Calculated properties

Compound & Space group & System & Functional & Remark & Result & experiment \\
\hline
Pb1 Sr3 Te4 & Pmmm & - & r²SCAN0 & - & calculated smallest direct gap 3.204 eV & - \\
Ba1 Bi1 F1 Mg1 & P4/nmm & +2% equibiaxial strain in (001) & DFT-HSE06 & - & calculated smallest direct gap 1.516 eV & unstrained Ba1 Bi1 F1 Mg1 (LaOAgS-type (1111) tetragonal, P4/nmm): band gap 0.9 eV (powder, diffuse reflectance) \\
sodium tetrachloromercurate(II) & Cmmm & - & evGW0@r²SCAN & - & calculated smallest direct gap 5.066 eV & - \\
AgTl2TaO4 & Cm & - & DFT-HSE06 & - & calculated smallest direct gap 3.537 eV & - \\
rubidium hexachlorozirconate & P-3m1 & - & CAM-B3LYP & - & calculated smallest direct gap 7.946 eV & - \\
CsK2RbAu2P2 & Pm & -1% biaxial strain in the (001) plane & DFT (LDA) & - & calculated smallest direct gap 0.806 eV & - \\
Co1 Nb1 Si1 & F-43m & in the unit cell of VCoSi & DD-RSH-CAM & - & calculated smallest direct gap 1.446 eV; largest spin moment on one atom 0.000 μB & - \\
monoclinic cobalt diarsenide & - & - & vdW-DF-cx & doubtful: the gap is so narrow that the bands may be crossed or inverted & calculated smallest direct gap 0.222 eV & band gap 0.35 eV (thermal gap, approximate) \\
ordered Ge$_{0.3}$Si$_{0.7}$ & R3m & +1.5% equibiaxial strain in (0001) & B3PW91 & - & calculated smallest direct gap 1.869 eV & - \\
Ba1 Cd2 S3 & Immm & in the unit cell of BaSr$_2$S$_3$ & N12 & - & calculated smallest direct gap 0.704 eV & - \\
Li1 Se2 Y1 & I4$_1$/amd & in the unit cell of LiYS$_2$ & DFT-HSE06 & - & calculated smallest direct gap 2.115 eV & - \\
Na1 P1 Zn1 & P6$_3$/mmc & - & TASK & - & calculated smallest direct gap 2.691 eV & - \\